{"formula": "Ca2MoInN", "sg": "P4/mmm, no. 123", "xc": "DFT-HSE06", "stiffness matrix element C13 [GPa]": 48.73, "stiffness matrix element C33 [GPa]": 278.9, "stiffness matrix element C44 [GPa]": 64.47, "largest on-site spin moment [Bohr magnetons]": 1.465, "Poisson's ratio (Hill)": 0.194, "longitudinal sound velocity vl (polycrystalline) [km s⁻¹]": 5.167}
{"formula": "NiSnTe2", "sg": "R-3m, no. 166", "xc": "MACE-MPA-0 (machine-learned potential)", "volume per atom [Å³ per atom]": 24}
{"formula": "strontium orthoplumbate", "sg": "P21/m, no. 11", "xc": "DFT-r2SCAN", "formation energy from the elements [eV/atom]": -2.1, "observed": "Sr2PbO4 (Pbam): formation enthalpy -1565 kJ/mol (powder, 298.15 K, isoperibol solution calorimetry in 6M HCl)"}
{"formula": "Cu7Al", "sg": "P-6m2, no. 187", "case": "at the lattice parameters of Zn7Al", "xc": "DFT-PBEsol", "average nearest-neighbor distance [Å]": 2.603, "average nearest-neighbor distance at the 12-coordinate Cu site [Å]": 2.755}
{"formula": "GaAlB3N5", "sg": "R3m", "xc": "DFT-HSE06", "bulk modulus K [GPa]": 283}
{"formula": "Cs5RbAu4I2", "sg": "C2/m", "xc": "DFT-PBEsol", "low-frequency dielectric constant": 7}
{"formula": "LaNi2Ga", "sg": "P63/mmc, no. 194", "xc": "PET-OMat-S (machine-learned potential)", "lowest zone-center optical phonon frequency (negative if imaginary) [cm-1]": 48.22}
{"formula": "Mo3Ru2Cu3", "sg": "P-4m2", "xc": "r²SCAN+SOC", "volume per atom [Å³ per atom]": 14}